Simulation summary

| Compound | Space group | Case | Theory | Remark | Maximum zone-center phonon frequency (no LO-TO splitting) [cm-1] | experiment |
|---|---|---|---|---|---|---|
| hexagonal-diamond Ge | - | - | r2SCAN meta-GGA | without LO-TO splitting | 299 | highest zone-centre phonon 299 cm⁻¹ (4-layer polytype, powder, Raman) |
| tetragonal LaBi₂O₄Cl | #123 | +0.75% shear deformation between [110] and [001] | r2SCAN meta-GGA | without LO-TO splitting | 517 | - |
| NiAs-type NiTe | P63/mmc | +1% biaxial strain in the (0001) plane | vdW-DF-cx | without LO-TO splitting | 217 | - |
| Bi₂S₃ | - | two-dimensional structure, biaxial strain ε∥ = -1% | PET-OMat-S (machine-learned potential) | without LO-TO splitting | 289 | - |
| 1T-PtSe₂ | - | +1.5% shear deformation between [11̄00] and [0001] | rev-vdW-DF2 | without LO-TO splitting | 220 | - |
| cubic LiMg₂Pt | #225 | ε_biax = +1% in the (001) plane | revPBE | without LO-TO splitting | 352 | - |
| tetragonal IrCo₂Ni | #123 | under 12 GPa pressure | DFT (PBE) | without LO-TO splitting | 266 | - |
| rhombohedral ordered Cd₀.₅Zn₀.₅S₀.₅Se₀.₅ | #160 | +1% equibiaxial strain in (0001), other strain components zero | Stillinger-Weber (force field) | without LO-TO splitting | 416 | - |
| Cr3Si-type Mo₃Os | - | - | DFT (PBEsol) | without LO-TO splitting | 289 | - |
| rhombohedral ordered Mg₀.₅Zn₀.₅GeO₃ | #146 | - | MACE-MPA-0+D3(BJ) (machine-learned potential) | without LO-TO splitting | 669 | - |
| monoclinic ordered Hf₀.₂₅Zr₀.₂₅Ti₀.₅Si | #6 | - | SevenNet-l3i5 (machine-learned potential) | without LO-TO splitting | 419 | - |
| hexagonal ordered GaTe₀.₅Se₀.₅ | #187 | under 1 GPa pressure | r²SCAN+D3(BJ) | without LO-TO splitting | 304 | - |